Simulation summary

At the PBEsol level, Sr$_3$HfF$_{10}$ (Pmmm) shows a theoretical lowest direct bandgap of 5.051 eV.
According to PBE, CaMg$_9$Co$_2$ (P6/mmm) has a cell volume per atom of 22.5 Å3/atom.
At the MACE-MPA-0+D3(BJ) (machine-learned potential) level, Bi$_2$SeTe$_2$ (R3m) shows a cell volume per atom of 32.1 Å3/atom.
According to PET-OMAD-S (machine-learned potential), Pb$_2$SnSe$_3$ (P$\bar{3}$m1) (at 2 GPa) has a cell volume per atom of 26.7 Å3/atom.
At the PBE level, La$_2$FeAlO$_6$ (P4/mmm) shows an electronic density of states near the Fermi level (within about 0.2 eV) of 0.334 states/eV per atom.
According to RPBE, SrFeCO2 (P4/mmm) (+0.75% uniaxial strain along [001]) has an electronic density of states near the Fermi level (within about 0.2 eV) of 0.350 states/eV per atom, a spin polarization near the Fermi level of -2.47 %, a maximum local spin moment of 2.313 Bohr magnetons, a strain energy of 0.552 meV per atom and a tension-positive uniaxial stress of 2.118 GPa.
According to PBEsol, PbHfO3 (P4mm) has a softest optical mode frequency at q = 0 (negative if unstable) of -53.56 cm-1, an average high-frequency dielectric constant of 6.117, a directionally averaged long-wavelength refractive index of 2.473 and a birefringence (n$_e$ − n$_o$) of -0.075.
According to non-SCC DFTB (tight binding), β-quartz silicon(IV) oxide (+4.5% uniaxial strain along [1-100], other dimensions held) has a strain energy of 17.06 meV per atom and a tension-positive uniaxial stress of 9.318 GPa.
According to PBE, Mg$_2$ZrGeO$_6$ (R3) has an average electron effective mass of 0.53 m0.
At the SevenNet-l3i5 (machine-learned potential) level, LaYTa$_2$O$_8$ (C2) shows a B$_0$ of 135 GPa.
According to rev-vdW-DF2, ordered Ta$_{0.5}$Nb$_{0.5}$P (Imm2) (+3% biaxial strain in the (001) plane, other dimensions held) (remark: without LO-TO splitting) has a highest Γ-point phonon frequency of 374 cm-1.
According to PBEsol, ordered MnZn$_{0.5}$Hg$_{0.5}$Sb$_2$ (P$\bar{3}$m1) (remark: not the ground state) has a ρ$_{calc}$ of 8.377 g/cc, an average nearest-neighbor distance of 2.672 Å, a lattice constant a of 4.282 Å, a lattice parameter c of 21.54 Å and a mean Mn-site bond distance (CN = 8) of 2.695 Å.
According to vdW-DF, BiCuSeO (P4/nmm) (-2% biaxial strain in the (110) plane) has a strain energy of 5.653 meV per atom and an average in-plane stress (tensile positive) of -2.455 GPa.
At the PBEsol level, Mg$_3$Mn$_4$O$_7$ (Immm) (-3.6% biaxial strain in the (100) plane) shows an electronic density of states near the Fermi level (within about 0.4 eV) of 0.313 states/eV per atom, a spin polarization near the Fermi level of 6.42 %, a maximum local spin moment of 4.039 Bohr magnetons, a strain energy of 23.90 meV per atom and an average in-plane stress (tensile positive) of -10.17 GPa.
At the PBEsol level, Na$_2$VNO$_6$ (R32) shows a lattice constant a of 5.430 Å, a lattice parameter c of 16.11 Å, a ρ$_{calc}$ of 2.506 g/cc and an average nearest-neighbor distance of 1.627 Å.
According to PBEsol, Cd3SSeTe (P3m1) has a ρ$_{calc}$ of 5.529 g/cc, an average nearest-neighbor distance of 2.623 Å, a lattice constant a of 4.330 Å, a lattice parameter c of 21.30 Å and a mean Cd-site bond distance (CN = 4) of 2.660 Å.
At the r²SCAN level, WMoO5 (I4mm) (at 5 GPa) shows a theoretical band gap E$_g$ of 0.00 eV.
At the PBEsol level, TiNb2CN2 (Imm2) (+0.75% uniaxial strain along [001]) shows a cell volume per atom of 10.3 Å3/atom.
When PbTiO3 (P4mm) at ambient pressure is measured, the volume is 12.63 Å³/atom (diffraction). According to PBE, lead(II) titanate (PbTiO$_3$) (I4/mcm) (at 12 GPa) has a cell volume per atom of 11.8 Å3/atom.
Experimentally, SnSSe (alloy, P-3m1) has a band gap of 1.59 eV (nanostructure, diffuse reflectance). At the HSE06@PBE level, Janus SnSSe (P3m1) (+1.5% biaxial strain in the (0001) plane) shows a theoretical band gap E$_g$ of 1.31 eV.
At the HSE06@PBE level, GeSi$_2$O$_6$ (C2) shows a theoretical band gap E$_g$ of 6.68 eV.
At the PBE level, Pb2GeSi (C2/m) (remark: without LO-TO splitting) shows a highest Γ-point phonon frequency of 482 cm-1.
According to LDA, Ba$_2$NI (R$\bar{3}$m) has an average electron effective mass of 0.52 m0.
At the r²SCAN+D3(BJ) level, ordered NbWSe$_{2.5}$Te$_{1.5}$ (Pm) shows an electronic density of states near the Fermi level (within about 0.4 eV) of 0.378 states/eV per atom.